Computed values

Formula, Space group, System, Method, Remark, Result, experiment
Cd6S5Se, R3m, -, rev-vdW-DF2, doubtful: it includes the strain energy of another functional's geometry, formation energy -0.72 eV/atom, -
LiSrRhF6, P312, -, HISS, without LO-TO splitting, highest-frequency Γ mode without LO–TO splitting 576 1/cm, -
NbMo2Ir, Ama2, -, vdW-DF-cx, -, electronic density of states near the Fermi level (within about 0.2 eV) 1.072 states/eV per atom, -
MgZn5Se4Te2, P31m, -, r²SCAN, -, electron effective mass 0.15 m_e, -
MgCd2O3, Cc, -, HSE12, -, calculated band gap E_g 2.43 eV, -
Ru2PtNi, Pmm2, -, HSE06, -, calculated band gap E_g 0.00 eV, -
orthorhombic lanthanum scandate, Pnma, "+2.4% [010] uniaxial strain, lateral dimensions fixed", GW (G₀W₀@r2SCAN), -, calculated band gap E_g 6.55 eV, unstrained LaScO3 (Pnma): band gap = 6.0 eV (onset of optical conductivity)
Cu2CdSnSeTe3, Cm, -, PBEsol, without LO-TO splitting, highest-frequency Γ mode without LO–TO splitting 201 1/cm, -